Calculated properties

We ran PET-OMat-S (machine-learned potential) on TaMoN [No. 156] and found that its elastic stiffness c44 is 60.57 GPa, its ν (Hill average) is 0.358, its speed of sound (longitudinal, polycrystalline) is 5.319 km/s, its polycrystalline transverse sound velocity is 2.504 km/s and its elastic Debye temperature θ_D is 356.9 K.
When InP (F-43m) is measured, the Poisson's ratio is 0.292 (isotropic average of measured elastic constants), the nanoindentation hardness is 5.1 GPa and the longitudinal speed of sound is 5.13 km/s. When InP (zincblende, F-43m) is measured, the transverse speed of sound is 3.103 km/s (300 K, one of two shear modes) and the Debye temperature is 420 K (273 K, calorimetric). When wurtzite InP [P63mc] is calculated with PET-OMAD-S (machine-learned potential), the elastic stiffness c44 is 26.20 GPa, the ν (Hill average) is 0.297, the empirically estimated Vickers hardness is 4.516 GPa, the speed of sound (longitudinal, polycrystalline) is 4.662 km/s, the polycrystalline transverse sound velocity is 2.506 km/s and the elastic Debye temperature θ_D is 283.3 K.
When Mo₂CAl [No. 187] is calculated with SevenNet-l3i5 (machine-learned potential), the elastic stiffness c44 is 54.04 GPa, the ν (Hill average) is 0.347, the speed of sound (longitudinal, polycrystalline) is 6.672 km/s, the polycrystalline transverse sound velocity is 3.225 km/s and the elastic Debye temperature θ_D is 454.3 K.
As measured, AuIn2 (Fm-3m) at ambient pressure has a Debye temperature of 187 K. We ran PBE on fluorite-type AuIn₂ (at 4 GPa) and found that its elastic stiffness c44 is 23.66 GPa, its ν (Hill average) is 0.373, its speed of sound (longitudinal, polycrystalline) is 3.227 km/s, its polycrystalline transverse sound velocity is 1.450 km/s and its elastic Debye temperature θ_D is 170.4 K.
Experimentally, Ge (Fd-3m) at ambient pressure has a Poisson's ratio of 0.28, a longitudinal speed of sound of 5.41 km/s and a transverse speed of sound of 3.1 km/s (293 K). Experimentally, Ge (phase not stated) at ambient pressure has a Debye temperature of 374 K (low temperature limit). When hexagonal-diamond Ge (at 1.5 GPa) is calculated with PET-OMAD-S (machine-learned potential), the elastic stiffness c44 is 37.37 GPa, the ν (Hill average) is 0.260, the speed of sound (longitudinal, polycrystalline) is 4.953 km/s, the polycrystalline transverse sound velocity is 2.822 km/s and the elastic Debye temperature θ_D is 331.9 K.
When WRu₂Al [No. 225] is calculated with PBEsol, the elastic stiffness c44 is 126.6 GPa, the directionally averaged bare plasma frequency is 4.062 eV, the directionally averaged resistivity–mean free path product is 9.003 10⁻¹⁶ Ω m² and the ν (Hill average) is 0.403.
We ran PBEsol on B2 ScRu [Pm-3m] and found that its elastic stiffness c44 is 47.91 GPa, its ν (Hill average) is 0.337, its speed of sound (longitudinal, polycrystalline) is 5.535 km/s, its polycrystalline transverse sound velocity is 2.745 km/s and its elastic Debye temperature θ_D is 364.7 K.
When B₃N₂P [No. 119] is calculated with PET-MAD-S 1.6 (machine-learned potential), the elastic stiffness c44 is 300.6 GPa, the ν (Hill average) is 0.173, the empirically estimated Vickers hardness is 31.76 GPa, the speed of sound (longitudinal, polycrystalline) is 12.64 km/s, the polycrystalline transverse sound velocity is 7.947 km/s and the elastic Debye temperature θ_D is 1325 K.
We ran PBEsol on SnCdSe₂ [No. 166] and found that its elastic stiffness c44 is 29.05 GPa, its ν (Hill average) is 0.329, its speed of sound (longitudinal, polycrystalline) is 3.793 km/s, its polycrystalline transverse sound velocity is 1.915 km/s and its elastic Debye temperature θ_D is 220.4 K.
We ran PET-OMAD-S (machine-learned potential) on Ba2HfO4 [I4/mmm] and found that its elastic stiffness c44 is 44.77 GPa, its ν (Hill average) is 0.276, its speed of sound (longitudinal, polycrystalline) is 5.087 km/s, its polycrystalline transverse sound velocity is 2.829 km/s and its elastic Debye temperature θ_D is 369.1 K.
We ran PBEsol on ordered In₀.₅Ga₀.₅N [No. 160] (uniaxially strained by +1% along [0001]) and found that its elastic stiffness c44 is 58.72 GPa, its strain energy per atom is 0.989 meV/atom, its σ_uniaxial (tensile > 0) is 2.735 GPa, its ν (Hill average) is 0.298, its speed of sound (longitudinal, polycrystalline) is 6.112 km/s and its polycrystalline transverse sound velocity is 3.276 km/s.
When TiSi₃C₄ [No. 115] is calculated with PET-OMat-S (machine-learned potential), the elastic stiffness c44 is 54.65 GPa, the ν (Hill average) is 0.305, the speed of sound (longitudinal, polycrystalline) is 9.505 km/s, the polycrystalline transverse sound velocity is 5.037 km/s and the elastic Debye temperature θ_D is 749.3 K.
When Li₂CuP [No. 194] is calculated with PET-OMAD-S (machine-learned potential), the elastic stiffness c44 is 30.52 GPa, the ν (Hill average) is 0.200, the speed of sound (longitudinal, polycrystalline) is 6.021 km/s, the polycrystalline transverse sound velocity is 3.689 km/s and the elastic Debye temperature θ_D is 514.0 K.
Experimentally, TiAl (γ, P4/mmm) has a Poisson's ratio of 0.238. We ran MACE-MPA-0 (machine-learned potential) on gamma-TiAl and found that its elastic stiffness c44 is 117.4 GPa, its ν (Hill average) is 0.261, its speed of sound (longitudinal, polycrystalline) is 7.557 km/s, its polycrystalline transverse sound velocity is 4.295 km/s and its elastic Debye temperature θ_D is 562.4 K.
We ran PBEsol on ordered In₀.₅Al₀.₅P₀.₅Sb₀.₅ [No. 156] and found that its elastic stiffness c44 is 22.63 GPa, its ν (Hill average) is 0.290, its empirically estimated Vickers hardness is 4.336 GPa, its speed of sound (longitudinal, polycrystalline) is 4.648 km/s, its polycrystalline transverse sound velocity is 2.528 km/s and its elastic Debye temperature θ_D is 279.1 K.
When InB₃P₄ [No. 121] is calculated with GFN1-xTB (tight binding), the elastic stiffness c44 is 75.12 GPa, the ν (Hill average) is 0.278, the empirically estimated Vickers hardness is 9.435 GPa, the speed of sound (longitudinal, polycrystalline) is 7.408 km/s, the polycrystalline transverse sound velocity is 4.105 km/s and the elastic Debye temperature θ_D is 549.9 K.